How well do first-principles methods describe Cs2KMnF6 (I4/mmm)?

### Curie-Weiss temperature
| source | value | notes |
|---|---|---|
| r²SCAN+U | -0.21 K | calculated |
| expt. | -5 K | powder, magnetic susceptibility |

### Density
| source | value | notes |
|---|---|---|
| DFT-PBE | 4.03 g/cm³ | calculated |
| r²SCAN+U | 4.26 g/cm³ | calculated |
| r²SCAN+rVV10 | 4.37 g/cm³ | calculated |
| r²SCAN+U+rVV10 | 4.37 g/cm³ | calculated |
| DFT-r2SCAN | 4.27 g/cm³ | calculated |
| expt. | 4.25 g/cm³ | powder, X-ray diffraction |
| expt. | 4.24 g/cm³ | powder, pycnometry |

### Lattice constant a
| source | value | notes |
|---|---|---|
| PBE+U | 6.419 Å | calculated |
| expt. | 6.317 Å | tetragonal distorted elpasolite |
| expt. | 6.319 Å | single crystal, single-crystal X-ray diffraction |